Calculated properties

We ran PBE0@PBE on GeSi [C2/m, monoclinic] and found that its computed bandgap is 1.7 eV. Measurements on Si0.5Ge0.5 (alloy, amorphous) find an optical gap of 1.43 eV (film, hydrogenated a-Si,Ge:H, about 50 at.% Ge, magnetron sputtered, Tauc plot). We ran DFT (PBE) on the (001) face of BN2Sc [C2/m, monoclinic] (film thickness 14.6 Å) and found that its surface energy σ is 0.5 J/m2. We ran DFT (PBE) on a film with its surfaces parallel to the (111) planes of Co (thickness of about 8 Å, with substitution of the outermost Co by Pt) and found that its vacuum work function is 5.3 eV. When AsGa2InP2 [Imm2, orthorhombic] is calculated with PET-MAD-S 1.6 (machine-learned potential), the cell volume per atom is 23 A^3/atom. We ran DFT-LDA on CdO2Zn [Cmmm, orthorhombic] and found that its cell volume per atom is 14 A^3/atom. When Ni3Cl5Br [Cm] is calculated with rev-vdW-DF2, the maximum spin magnetic moment on a single atom is 1.423 μ_B. When the (11-20) surface of O3-NaTiO2 [R-3m] (7.5 Å film) is calculated with DFT (PBE), the surface energy σ is 1.0 J/m2. We ran optB86b-vdW on CeGeNi2Si [I4mm, tetragonal] (remark: doubtful: it includes the strain energy of another functional's geometry) and found that its E_f is -0.7 eV/atom. We ran HSEsol on α-GeTe [R3m, rhombohedral] (remark: doubtful) and found that its computed largest energy gap near the Fermi level is 1.002 eV and its computed gap between the highest occupied and lowest unoccupied levels is 1.002 eV. Measurements on it find an optical gap of 0.8 eV (crystalline, approximate absorption edge, probably Burstein-shifted above the true gap). We ran EAM (force field) on the (010) face of Mo3TaTi2 [Cmmm, orthorhombic] (film thickness 9.2 Å) and found that its surface energy σ is 1.9 J/m2. When a sheet of α-GeSe [Pnma] (1 layer) is calculated with rev-vdW-DF2, the conduction band minimum below the vacuum level is 3.5 eV. Measurements on GeSe (Pnma) find an electron affinity of 4.27 eV (ionisation energy less the band gap). When AgBiS2 [R-3m, rhombohedral] is calculated with DFT (PBEsol), the E_f is -0.3 eV/atom. When AgBiS2 (phase not stated) is measured, the formation enthalpy is -118.6 kJ/mol, or -0.3073 eV/atom (298 K, EMF). When the point defect Au_Pd in PdPtSi [I-4m2, tetragonal] (1 in every 8 substituted) is calculated with DFT (PBEsol), the lattice parameter along the a axis is 4.061 Å, the unit-cell edge length c is 5.572 Å, the average bond length at the dopant site (4 nearest neighbors) is 2.511 Å and the change in average atomic volume is 1.024 %. We ran r2SCAN meta-GGA on Sn3SiGe4 [P-43m] and found that its incompressibility is 60 GPa. We ran r2SCAN meta-GGA on the point defect V_Cd⁰ in CdTe (supercell of 32 atoms, under tellurium-rich conditions) (remark: doubtful) and found that its defect formation enthalpy ΔH_f is 1.6 eV. When the point defect In_Ti (site 2 of 2) in NbO8Ti3 [Cmmm, orthorhombic] (1 in every 6 substituted) is calculated with r2SCAN meta-GGA, the lattice parameter along the a axis is 6.611 Å, the unit cell dimension b is 6.641 Å, the unit-cell edge length c is 6.069 Å, the average bond length at the dopant site (6 nearest neighbors) is 2.136 Å and the change in average atomic volume is 2.603 %. We ran PET-OMAD-S (machine-learned potential) on the (110) face of SeZn (film thickness 6.0 Å) and found that its surface energy σ is 0.4 J/m2. Measurements on the (110) surface of SeZn (F-43m) find a surface energy of 0.6 J/m² ((110) face, fracture energy, fracture experiments). We ran DFT-LDA on the (100) face of O4PbSi [Pmn21, orthorhombic] (film thickness 7.5 Å) and found that its vacuum work function is 6.7 eV. We ran DFT (PBE) on the (001) face of Ni (film thickness 5.2 Å) (remark: doubtful: it includes the strain energy of another functional's geometry) and found that its surface energy σ is 2.3 J/m2. As measured, Ni (Fm-3m) has a mean surface energy of 2.28 J/m². We ran rSCAN on the (11-20) face of Al2PSb [R3m, rhombohedral] (film thickness 6.2 Å) (remark: doubtful: the gap is so narrow that the bands may be crossed or inverted) and found that its computed minimum direct band gap is 0.019 eV. We ran PET-MAD-S 1.6 (machine-learned potential) on the point defect V_Si⁰ (next to 2 Si and 6 Zr) in C49 Si2Zr (supercell of 30 atoms, under silicon-rich conditions) and found that its defect formation enthalpy ΔH_f is 0.9 eV. We ran MS2 on an ultrathin sheet of As2Br5ClI6Sb2 (remark: doubtful: it includes the strain energy of another functional's geometry) and found that its ΔE_mix vs. isostructural 2D AsSbCl3I3 and 2D AsSbBr3I3 is 0.716 meV/atom. We ran DFT (PBEsol) on the (100) face of CaO3Ru [Pnma, orthorhombic] (film thickness 5.5 Å) and found that its density of states N(E) averaged over approximately E_F ± 0.2 eV is 0.651 states/eV per atom. When the (010) face of β-NaFeO2-type MgN2Si (film thickness 13.0 Å) is calculated with PET-OMat-S (machine-learned potential), the surface energy σ is 1.9 J/m2. We ran DFT-LDA on a neutral As vacancy (site 1 of 2) in Ga2PAs [R3m] (32-atom cell, from the pure elements) and found that its defect formation enthalpy ΔH_f is 3.0 eV. When an ultrathin sheet of 2H-Te2W (3-layer) is calculated with LDA (VWN), the computed minimum direct band gap is 1.014 eV. When the point defect Lu_i⁰ in LuO7ScSi2 [C2, monoclinic] (cell size N_atoms = 33) is calculated with r2SCAN meta-GGA, the max. displacement of host atoms is 0.838 Å. We ran DFT (PBEsol) on the (111) face of Cu3Au-type Pt3Ti (film thickness 11.3 Å) and found that its surface energy σ is 2.0 J/m2. We ran DFT-LDA on Al2N5Sc3 [C2/m, monoclinic] (remark: doubtful) and found that its effective mass of electrons is 0.31 mₑ. When the point defect V_S⁰ (site 3 of 5) in Be3Cd3S5Se [P3m1, trigonal] (36-atom host supercell, chemical potentials taken from the elemental phases) is calculated with PET-OMat-S (machine-learned potential), the defect formation enthalpy ΔH_f is 4.1 eV. When NbP [I41md, tetragonal] is calculated with revTPSS, the computed bandgap is 0.0 eV. Measurements on NbP (I41md) find a band gap of 0 eV (non-centrosymmetric tetragonal, metallic, no gap). We ran HSE06@PBE on the (010) face of AlAs2Ga [Cm, monoclinic] (film thickness 9.9 Å) and found that its VBM depth below vacuum is 5.7 eV.